First-principles data

crystal, symmetry, case, theory, calculated energy band gap [eV], measured
MgZn2O3 (magnesium zinc oxide), "Cm, No. 8", +2.4% biaxial strain in the (100) plane, HSE06@PBE, 3.21, "MgZn2O3 (alloy, P63mc): band gap 3.99 eV (film, optical transmission)"